Computed values

* rhombohedral Mg₂TiSiO₆ in R3, No. 146, (101̄0)-plane biaxial strain: +1.6%, cell clamped out of plane: DFT (r2SCAN) harmonic mean of the directional hole effective masses 1.619 m0, strain energy 5.953 meV/atom, mean biaxial stress (tension positive) 6.626 GPa
* tetragonal KLaHfO₄ in P4/nmm, No. 129: DFT (r2SCAN) crystal density 6.381 g cm⁻³, average nearest-neighbor distance ⟨dNN⟩ 2.167 angstrom, lattice constant a 3.978 angstrom, lattice parameter c 13.83 angstrom, avg. NN distance at the Hf site (5 neighbors) 2.021 angstrom
* monoclinic PbNiCl₄ in C2/m, No. 12: DFT (PBE) calculated Eg 1.24 eV
* wurtzite AlN in P63mc, -4.5% uniaxial strain along [11-20], other dimensions held: DFT (PBE) average nearest-neighbor distance ⟨dNN⟩ 1.867 angstrom, minimum first-shell distance around N 1.867 angstrom, longest N–neighbour distance in the first coordination sphere 1.893 angstrom
* LuLaTe₆, free-standing 2D crystal, under an in-plane biaxial strain of -2.4%: DFT (PBEsol) DOS within ~0.2 eV of EF 0.192 states/eV per atom, strain energy 17.64 meV/atom, average in-plane stress σ2D (+ tensile, − compressive) -5.669 N/m
* LaScO3 in P63/mmc: PBE0 calculated Eg 5.66 eV; vs experimental value: LaScO3 (Pnma): band gap = 6.0 eV (onset of optical conductivity)
* hexagonal tungsten phosphide (WP) in P6₃mc, No. 186: DFT (PBE) formation energy 0.10 eV/atom
* TaW3Mo2N6 in P3m1: DFT (r2SCAN) volume per atom 10.3 Å³/atom
* monoclinic ZrNiGe₂Si₂ in C2, No. 5: DFT (r2SCAN) DOS within ~0.2 eV of EF 0.525 states/eV per atom
* hexagonal Ag₂Ga in P6̄2m, No. 189: DFT (PBE) density of states at the Fermi energy 0.288 states/eV per atom
* MgZnGa4O8 in F-43m: GFN1-xTB (tight binding) lowest zone-center optical phonon frequency (negative if imaginary) 66.00 cm^-1
* CdCuO2 in R3m, +1% uniaxial strain along [0001]: DFT (LDA) magnetic moment 0.00 μB/atom
* orthorhombic FeNiB in Fmmm, No. 69, biaxial ε∥ = -3%, (010) plane: DFT (LDA) DOS within ~0.2 eV of EF 0.781 states/eV per atom, spin polarisation of the electronic states near the Fermi level -17.78 %, maximum atom-resolved spin moment 1.835 μ_B
* trigonal TaSiC₂ in P3m1, No. 156, biaxial ε∥ = -1.5%, (0001) plane: DFT (r2SCAN) DOS within ~0.2 eV of EF 0.206 states/eV per atom
* GaSbBr₆, free-standing 2D crystal: AM05 calculated minimum vertical band gap 2.268 eV
* orthorhombic Cs₂SiP₂ in Ibam, No. 72, uniaxially strained by -1.5% along [010], zero transverse strain: DFT (PBEsol) harmonic mean of the directional hole effective masses 0.698 m0, strain energy 0.864 meV/atom, axial stress under uniaxial loading (tensile positive) -0.576 GPa
* hexagonal Ru₂PtNi in P6̄m2, No. 187: r²SCAN+rVV10 calculated Eg 0.00 eV
* rhombohedral InAlPSb in R3m, No. 160: DFT (PBEsol) formation energy -0.12 eV/atom
* rock-salt cadmium telluride in Fm3̄m, No. 225, uniaxial [110] strain of -1.5%: DFT (PBEsol) calculated Eg 0.00 eV; vs experimental value: unstrained CdTe (cubic, F-43m): band gap = 1.45 eV
* ZnTaSb2 in R3m: DFT (PBEsol) DOS within ~0.2 eV of EF 0.795 states/eV per atom, average vF 2.146 10⁵ m/s
* tetragonal Sr₂SbF in P4/mmm, No. 123: RPBE incompressibility 37 GPa
* orthorhombic copper gallium sulfide (CuGaS₂) in Ama2, No. 40: DFT (PBEsol) total energy with respect to the I4̄2d-ordered phase 45.19 meV/atom
* cubic NaTi₄Ni₃O₁₂ in Im3̄, No. 204: PBE+U volume per atom 10.4 Å³/atom
* orthorhombic MnFe₂Ni₉ in Cmmm, No. 65, (001)-plane biaxial strain: +1.6%, cell clamped out of plane: DFT (PBEsol) magnetic moment 1.22 μB/atom